## tetragonal ZrSi5N8 [I-4]
PBE results
remark: doubtful
electron band mass: 0.44 m_e

## rhombohedral InScZnO4 [R3m], +1.5% uniaxial deformation along [1-100]
PBEsol results
electron band mass: 0.25 m_e

## cubic K2AgAlCl6 [Fm-3m], -0.8% isotropic strain within the (001) plane
LDA results
electron band mass: 0.30 m_e

## monoclinic Mg2GaAl3O8 [C2/m], -2.4% isotropic strain within the (100) plane
LDA results
electron band mass: 0.34 m_e

## tetragonal Zn3SeTe2 [I-4m2], +2.4% [001] uniaxial strain, lateral dimensions fixed
rev-vdW-DF2 results
electron band mass: 0.07 m_e

## orthorhombic lutetium niobate [Cmmm]
PBE results
electron band mass: 0.88 m_e

## Bi4Sb2Se9, two-dimensional crystal
PBE results
electron band mass: 0.12 m_e

## MgCdZnS3 [P3m1], +1.2% biaxial strain in the (0001) plane
r2SCAN+D3(BJ) results
electron band mass: 0.21 m_e

## orthorhombic manganese(II) sulfide [Cmc21]
r2SCAN results
remark: doubtful
electron band mass: 1.18 m_e

## trigonal K3S2O [P3], (0001) plane strained biaxially by +1.6%, remaining dimensions unchanged
PBE results
electron band mass: 0.48 m_e

## corundum-type indium(III) oxide, +3.6% isotropic strain within the (0001) plane
PW91 results
electron band mass: 0.11 m_e
experimental value: unstrained In2O3 (Ia-3): electron mass = 0.3 m_e (density-of-states)

## cubic BaZrO3 [Pm-3m], +2.4% uniaxial strain along [111]
LDA results
electron band mass: 0.47 m_e

## macedonite (PTO)
PBEsol results
remark: doubtful
electron band mass: 0.77 m_e

## thortveitite-type indium germanate [C2/m], at 3 GPa
revPBE results
electron band mass: 0.22 m_e

## MgZn5S3Se3 [Pm]
PBEsol results
electron band mass: 0.14 m_e

## ScGa2Al2N5 [P1]
PBE results
electron band mass: 0.41 m_e

## monoclinic Ge4SSe3 [Pm], +3.6% isotropic strain within the (001) plane
LDA results
electron band mass: 0.26 m_e

## triclinic Li4TeO5 [P-1]
PBE results
electron band mass: 0.66 m_e

## tetragonal SnZnO2 [P4mm], at 2 GPa
mBJ results
electron band mass: 0.52 m_e

## tetragonal Pb3Zr2SnO9 [P4/mmm], at 4 GPa
PBE results
electron band mass: 0.29 m_e

## zinc-blende ZnS [F-43m], (001) plane strained biaxially by +2.4%, remaining dimensions unchanged
revPBE results
electron band mass: 0.17 m_e
experimental value: unstrained ZnS (F-43m): electron mass = 0.2 m_e (infrared cyclotron resonance in pulsed fields)

## tetragonal CdSn3O4 [P4mm]
PBE+D3(BJ) results
electron band mass: 0.93 m_e

## orthorhombic titanium orthosilicate [Cmmm]
PBEsol results
electron band mass: 0.82 m_e

## rhombohedral MgZnGaAl3O8 [R3m], +0.8% isotropic strain within the (0001) plane
PBEsol results
electron band mass: 0.32 m_e

## rhombohedral Sc4In3N7 [R3m]
WC results
electron band mass: 0.48 m_e

## Ga8Se7S [P3m1], -3.6% biaxial strain in the (0001) plane
PBE+D3 results
electron band mass: 0.53 m_e

## bismuth chloride, two-dimensional crystal
PBE results
electron band mass: 0.74 m_e

## ScPb2NbO6 [Amm2]
PBEsol results
remark: doubtful
electron band mass: 1.02 m_e

## tetragonal SrCaZr2O6 [P4/mmm]
PBE+U results
electron band mass: 0.50 m_e

## tetragonal NaBiSn2O6 [P4mm]
PBE results
electron band mass: 0.26 m_e

## SnSSe, sheet, +2.4% uniaxial strain along a shortest lattice vector
PBEsol results
electron band mass: 0.34 m_e

## monoclinic Cd6ZnS7 [Cm]
GLLB-SC results
electron band mass: 0.17 m_e